Calculated properties

Compound; Space group; Case; Theory; Remark; Result; measured
Ge3 Pt1 Sr1; I4mm, No. 107; -; HISS; "doubtful: differences from other cells or methods may come from unequal k-meshes, smearings or other settings; without LO-TO splitting"; top optical phonon 229 cm⁻¹; -
Al3 In1 Se4; Pm3̄m, No. 221; uniaxially strained by +1.6% along [110]; PET-MAD-S 1.6 (machine-learned potential); -; volume 21.4 Å³ per atom; -
Ta2Nb7; C2/m; +1% biaxial strain in the (100) plane; PET-MAD-S 1.6 (machine-learned potential); without LO-TO splitting; top optical phonon 173 cm⁻¹; -
Ag1 Cl6 Rb1 Sn1; P312, No. 149; -; PBEsol; -; mean electron mass 0.96 electron masses; -
Ba4 Se8 Si1 Sn1; Pm, No. 6; at the lattice parameters of Ba₄SnSiS₈; PBEsol; doubtful; "mean electronic relative permittivity 7.132; long-wavelength refractive index (mean over directions) 2.671"; -
As4 B1 Ga3; R3m, No. 160; at the lattice parameters of Ga₃BP₄; HSE06; -; theoretical smallest direct gap 0.969 eV; -
C5 Cr1 Si3 Ti1; P3m1, No. 156; biaxial ε∥ = -1%, (0001) plane; r2SCAN; without LO-TO splitting; top optical phonon 840 cm⁻¹; -
Fe1 Tl3; P4₂/mnm, No. 136; -; PBEsol+SOC; -; net moment 0.59 μB per atom; -
Ni1 Pt1 Si1; P3m1, No. 156; under uniaxial strain of +3.6% in the [11̄00] direction, other dimensions fixed; HSEsol; -; theoretical band gap 0.00 eV; unstrained Ni1 Pt1 Si1 (P-62m): band gap = 0 eV (metallic, no gap)
Cd2 Hg1 S1 Se2 Te1 Zn1; Pm, No. 6; -; PBEsol; -; volume 27.1 Å³ per atom; -
Cu1 Te2 Y1; P3m1, No. 156; -; PET-OMAD-S (machine-learned potential); -; energy of formation -0.88 eV per atom; -
Mg2Mn5STe6; R3m; -; PET-OMat-S (machine-learned potential); not the ground state; "elastic constant C44 9.49 GPa; Poisson's ratio (Hill average) 0.364; longitudinal speed of sound in a polycrystal 3.521 km/s; transverse speed of sound in a polycrystal 1.629 km/s; elastic Debye temperature 173.4 K"; -
dicobalt carbide (Co₂C); Pnnm, No. 58; biaxial ε∥ = -2.25%, (001) plane; PBEsol; -; volume 8.6 Å³ per atom; unstrained Co2C (Pnnm): volume = 9.38 Å³/atom (diffraction)
Ge2 Ni2 Pd1 Pt1; P4mm, No. 99; -; PBEsol; -; "density of states within about 0.2 eV of the Fermi level 0.192 states/eV per atom; shear modulus (Hill average) 51.16 GPa; Young's modulus (Hill average) 141.3 GPa; elastic constant C11 242.3 GPa; elastic constant C12 177.6 GPa; elastic constant C13 155.8 GPa"; -
Cu1 Ga1 Rh1 Ti1; F4̄3m, No. 216; biaxial ε∥ = -2.4%, (111) plane; r2SCAN+rVV10; -; "density of states within about 0.2 eV of the Fermi level 0.728 states/eV per atom; mean Fermi velocity 3.055 10⁵ m/s; energy relative to the unstrained cell 15.62 meV/atom; mean in-plane stress, positive in tension -7.715 GPa"; -
Ga2Se3; C2/m; -; PET-OMAD-S+D3(BJ) (machine-learned potential); -; volume 22.9 Å³ per atom; Ga2Se3 (Cc): volume = 24.56 Å³/atom (diffraction)